Ag<sub>7</sub>In intermetallic (Fm-3m, no. 225) by r2SCAN -> high-frequency edge of the phonon DOS 165 cm^-1, centroid of the phonon DOS 101 cm^-1, θ<sub>D</sub> (from mean phonon frequency) 195 K, largest gap in the phonon spectrum 0 cm^-1, zero-point vibrational energy 18.9 meV/atom, c<sub>V</sub>(298 K) 0.224 kJ/(kg K)
Sr<sub>2</sub>ZnN<sub>2</sub> (strontium zinc nitride) (I4/mmm, no. 139) by r2SCAN -> high-frequency edge of the phonon DOS 770 cm^-1, frequency of the highest longitudinal optical (LO) mode at the Γ point 770 cm^-1, centroid of the phonon DOS 247 cm^-1, θ<sub>D</sub> (from mean phonon frequency) 474 K, largest gap in the phonon spectrum 246 cm^-1, zero-point vibrational energy 46.0 meV/atom
Ba<sub>2</sub>CaCr<sub>2</sub>O<sub>6</sub> (barium calcium chromium oxide) (I4/mmm, no. 139) by r2SCAN+U -> high-frequency edge of the phonon DOS 659 cm^-1, frequency of the highest longitudinal optical (LO) mode at the Γ point 634 cm^-1, centroid of the phonon DOS 297 cm^-1, θ<sub>D</sub> (from mean phonon frequency) 570 K, largest gap in the phonon spectrum 0 cm^-1, zero-point vibrational energy 55.2 meV/atom
monoclinic Li<sub>3</sub>BN<sub>2</sub> by r2SCAN -> high-frequency edge of the phonon DOS 1822 cm^-1, frequency of the highest longitudinal optical (LO) mode at the Γ point 1820 cm^-1, centroid of the phonon DOS 503 cm^-1, θ<sub>D</sub> (from mean phonon frequency) 964 K, largest gap in the phonon spectrum 633 cm^-1, zero-point vibrational energy 93.5 meV/atom
Al3 B1 C3 (P6<sub>3</sub>cm, no. 185) by r2SCAN -> high-frequency edge of the phonon DOS 1675 cm^-1, centroid of the phonon DOS 546 cm^-1, θ<sub>D</sub> (from mean phonon frequency) 1048 K, largest gap in the phonon spectrum 435 cm^-1, zero-point vibrational energy 101.6 meV/atom, c<sub>V</sub>(298 K) 0.830 kJ/(kg K)
Cd1 O6 Sb2 (P-31m, no. 162) by r2SCAN -> high-frequency edge of the phonon DOS 698 cm^-1, frequency of the highest longitudinal optical (LO) mode at the Γ point 698 cm^-1, centroid of the phonon DOS 381 cm^-1, θ<sub>D</sub> (from mean phonon frequency) 730 K, largest gap in the phonon spectrum 95 cm^-1, zero-point vibrational energy 70.8 meV/atom
CaAl<sub>2</sub>S<sub>4</sub> (calcium aluminum sulfide) (Fddd, no. 70) by r2SCAN -> high-frequency edge of the phonon DOS 533 cm^-1, frequency of the highest longitudinal optical (LO) mode at the Γ point 530 cm^-1, centroid of the phonon DOS 258 cm^-1, θ<sub>D</sub> (from mean phonon frequency) 495 K, largest gap in the phonon spectrum 34 cm^-1, zero-point vibrational energy 48.0 meV/atom
CrNbF<sub>6</sub> (chromium niobium fluoride) (P-1, no. 2) by r2SCAN+U -> high-frequency edge of the phonon DOS 678 cm^-1, frequency of the highest longitudinal optical (LO) mode at the Γ point 678 cm^-1, centroid of the phonon DOS 272 cm^-1, θ<sub>D</sub> (from mean phonon frequency) 521 K, largest gap in the phonon spectrum 41 cm^-1, zero-point vibrational energy 50.5 meV/atom
Fe1 O6 Si2 Zn1 (C2/c, no. 15) by r2SCAN+U -> high-frequency edge of the phonon DOS 1124 cm^-1, frequency of the highest longitudinal optical (LO) mode at the Γ point 1124 cm^-1, centroid of the phonon DOS 462 cm^-1, θ<sub>D</sub> (from mean phonon frequency) 887 K, largest gap in the phonon spectrum 58 cm^-1, zero-point vibrational energy 86.0 meV/atom
CuZn2GaS4 (I-42m) by r2SCAN -> high-frequency edge of the phonon DOS 379 cm^-1, frequency of the highest longitudinal optical (LO) mode at the Γ point 379 cm^-1, centroid of the phonon DOS 216 cm^-1, θ<sub>D</sub> (from mean phonon frequency) 415 K, largest gap in the phonon spectrum 61 cm^-1, zero-point vibrational energy 40.2 meV/atom
Ca<sub>3</sub>Cu<sub>2</sub>O<sub>5</sub> (calcium copper oxide) (Immm, no. 71) by r2SCAN -> high-frequency edge of the phonon DOS 681 cm^-1, frequency of the highest longitudinal optical (LO) mode at the Γ point 681 cm^-1, centroid of the phonon DOS 299 cm^-1, θ<sub>D</sub> (from mean phonon frequency) 574 K, largest gap in the phonon spectrum 0 cm^-1, zero-point vibrational energy 55.7 meV/atom
WNiP<sub>2</sub> (tungsten nickel phosphide) (P6<sub>3</sub>/mmc, no. 194) by r2SCAN -> high-frequency edge of the phonon DOS 435 cm^-1, centroid of the phonon DOS 259 cm^-1, θ<sub>D</sub> (from mean phonon frequency) 497 K, largest gap in the phonon spectrum 94 cm^-1, zero-point vibrational energy 48.2 meV/atom, c<sub>V</sub>(298 K) 0.283 kJ/(kg K)
Ca<sub>3</sub>Mg<sub>2</sub>Cu<sub>2</sub>P<sub>4</sub> (calcium magnesium copper phosphide) (P-3m1, no. 164) by r2SCAN -> high-frequency edge of the phonon DOS 396 cm^-1, frequency of the highest longitudinal optical (LO) mode at the Γ point 389 cm^-1, centroid of the phonon DOS 213 cm^-1, θ<sub>D</sub> (from mean phonon frequency) 408 K, largest gap in the phonon spectrum 0 cm^-1, zero-point vibrational energy 39.5 meV/atom
Ho<sub>2</sub>Ti<sub>2</sub>O<sub>7</sub> (holmium titanium oxide) (Fd-3m, no. 227) by r2SCAN -> high-frequency edge of the phonon DOS 820 cm^-1, centroid of the phonon DOS 341 cm^-1, θ<sub>D</sub> (from mean phonon frequency) 653 K, largest gap in the phonon spectrum 92 cm^-1, zero-point vibrational energy 63.3 meV/atom, c<sub>V</sub>(298 K) 0.397 kJ/(kg K)
EuAl2Cl8 (P2/c) by r2SCAN+rVV10 -> high-frequency edge of the phonon DOS 544 cm^-1, frequency of the highest longitudinal optical (LO) mode at the Γ point 544 cm^-1, centroid of the phonon DOS 199 cm^-1, θ<sub>D</sub> (from mean phonon frequency) 382 K, largest gap in the phonon spectrum 130 cm^-1, zero-point vibrational energy 37.1 meV/atom
C2 F1 K1 O4 Sn1 (P2<sub>1</sub>/c, no. 14) by r2SCAN+rVV10 -> high-frequency edge of the phonon DOS 1748 cm^-1, frequency of the highest longitudinal optical (LO) mode at the Γ point 1748 cm^-1, centroid of the phonon DOS 486 cm^-1, θ<sub>D</sub> (from mean phonon frequency) 932 K, largest gap in the phonon spectrum 372 cm^-1, zero-point vibrational energy 90.4 meV/atom
Sr3ZnPtO6 (R-3c) by r2SCAN -> high-frequency edge of the phonon DOS 647 cm^-1, frequency of the highest longitudinal optical (LO) mode at the Γ point 647 cm^-1, centroid of the phonon DOS 285 cm^-1, θ<sub>D</sub> (from mean phonon frequency) 547 K, largest gap in the phonon spectrum 68 cm^-1, zero-point vibrational energy 53.1 meV/atom; vs experimental value: Debye temperature = 396 K (powder, calorimetric, low-temperature heat capacity fit)
CaCr<sub>2</sub>Se<sub>4</sub> (calcium chromium selenide) (P2/m, no. 10) by r2SCAN -> high-frequency edge of the phonon DOS 285 cm^-1, frequency of the highest longitudinal optical (LO) mode at the Γ point 284 cm^-1, centroid of the phonon DOS 171 cm^-1, θ<sub>D</sub> (from mean phonon frequency) 328 K, largest gap in the phonon spectrum 0 cm^-1, zero-point vibrational energy 31.8 meV/atom
Cs<sub>2</sub>TiF<sub>6</sub> (cesium titanium fluoride) (P-3m1, no. 164) by r2SCAN -> high-frequency edge of the phonon DOS 647 cm^-1, frequency of the highest longitudinal optical (LO) mode at the Γ point 647 cm^-1, centroid of the phonon DOS 233 cm^-1, θ<sub>D</sub> (from mean phonon frequency) 447 K, largest gap in the phonon spectrum 147 cm^-1, zero-point vibrational energy 43.4 meV/atom
Gadox (Gd<sub>2</sub>O<sub>2</sub>S) by r2SCAN -> high-frequency edge of the phonon DOS 543 cm^-1, frequency of the highest longitudinal optical (LO) mode at the Γ point 529 cm^-1, centroid of the phonon DOS 261 cm^-1, θ<sub>D</sub> (from mean phonon frequency) 501 K, largest gap in the phonon spectrum 0 cm^-1, zero-point vibrational energy 48.6 meV/atom
Rb3UF7 (Cm) by r2SCAN+U -> high-frequency edge of the phonon DOS 489 cm^-1, frequency of the highest longitudinal optical (LO) mode at the Γ point 489 cm^-1, centroid of the phonon DOS 183 cm^-1, θ<sub>D</sub> (from mean phonon frequency) 351 K, largest gap in the phonon spectrum 51 cm^-1, zero-point vibrational energy 34.0 meV/atom
X2-Er2SiO5 (C2/c) by r2SCAN -> high-frequency edge of the phonon DOS 1058 cm^-1, frequency of the highest longitudinal optical (LO) mode at the Γ point 1057 cm^-1, centroid of the phonon DOS 406 cm^-1, θ<sub>D</sub> (from mean phonon frequency) 779 K, largest gap in the phonon spectrum 236 cm^-1, zero-point vibrational energy 75.6 meV/atom
Hf1 S1 Se1 (P2<sub>1</sub>/m, no. 11) by r2SCAN+rVV10 -> high-frequency edge of the phonon DOS 320 cm^-1, frequency of the highest longitudinal optical (LO) mode at the Γ point 319 cm^-1, centroid of the phonon DOS 177 cm^-1, θ<sub>D</sub> (from mean phonon frequency) 340 K, largest gap in the phonon spectrum 0 cm^-1, zero-point vibrational energy 33.0 meV/atom
MgNiPdO<sub>4</sub> (magnesium nickel palladium oxide) (Imma, no. 74) by r2SCAN+U (remark: may be too low, without LO-TO splitting) -> high-frequency edge of the phonon DOS 669 cm^-1
La(SH)3 (P63/m) by r2SCAN -> high-frequency edge of the phonon DOS 2685 cm^-1, centroid of the phonon DOS 596 cm^-1, θ<sub>D</sub> (from mean phonon frequency) 1143 K, largest gap in the phonon spectrum 2168 cm^-1, zero-point vibrational energy 110.8 meV/atom, c<sub>V</sub>(298 K) 0.544 kJ/(kg K)
ZnS<sub>2</sub> (zinc sulfide) (Pa-3, no. 205) by r2SCAN -> high-frequency edge of the phonon DOS 502 cm^-1, centroid of the phonon DOS 214 cm^-1, θ<sub>D</sub> (from mean phonon frequency) 411 K, largest gap in the phonon spectrum 226 cm^-1, zero-point vibrational energy 39.8 meV/atom, c<sub>V</sub>(298 K) 0.519 kJ/(kg K)
ZnTi(BO3)2 (P21/c) by r2SCAN -> high-frequency edge of the phonon DOS 1408 cm^-1, frequency of the highest longitudinal optical (LO) mode at the Γ point 1408 cm^-1, centroid of the phonon DOS 529 cm^-1, θ<sub>D</sub> (from mean phonon frequency) 1015 K, largest gap in the phonon spectrum 207 cm^-1, zero-point vibrational energy 98.4 meV/atom
L21 Fe<sub>2</sub>TiSn by r2SCAN -> high-frequency edge of the phonon DOS 263 cm^-1, centroid of the phonon DOS 191 cm^-1, θ<sub>D</sub> (from mean phonon frequency) 366 K, largest gap in the phonon spectrum 0 cm^-1, zero-point vibrational energy 35.5 meV/atom, c<sub>V</sub>(298 K) 0.333 kJ/(kg K)
CdI2-type GeI<sub>2</sub> (P-3m1, no. 164) by r2SCAN+rVV10 -> high-frequency edge of the phonon DOS 188 cm^-1, frequency of the highest longitudinal optical (LO) mode at the Γ point 187 cm^-1, centroid of the phonon DOS 81 cm^-1, θ<sub>D</sub> (from mean phonon frequency) 156 K, largest gap in the phonon spectrum 0 cm^-1, zero-point vibrational energy 15.1 meV/atom
Ta2S (Pbcm) by r2SCAN -> high-frequency edge of the phonon DOS 392 cm^-1, centroid of the phonon DOS 194 cm^-1, θ<sub>D</sub> (from mean phonon frequency) 372 K, largest gap in the phonon spectrum 22 cm^-1, zero-point vibrational energy 36.0 meV/atom, c<sub>V</sub>(298 K) 0.174 kJ/(kg K)
Y2Te3 (C2/m) by r2SCAN+rVV10 -> high-frequency edge of the phonon DOS 205 cm^-1, frequency of the highest longitudinal optical (LO) mode at the Γ point 204 cm^-1, centroid of the phonon DOS 112 cm^-1, θ<sub>D</sub> (from mean phonon frequency) 216 K, largest gap in the phonon spectrum 0 cm^-1, zero-point vibrational energy 20.9 meV/atom
YMn₂Si₂ (No. 139) by r2SCAN -> high-frequency edge of the phonon DOS 404 cm^-1, centroid of the phonon DOS 249 cm^-1, θ<sub>D</sub> (from mean phonon frequency) 477 K, largest gap in the phonon spectrum 43 cm^-1, zero-point vibrational energy 46.2 meV/atom, c<sub>V</sub>(298 K) 0.429 kJ/(kg K)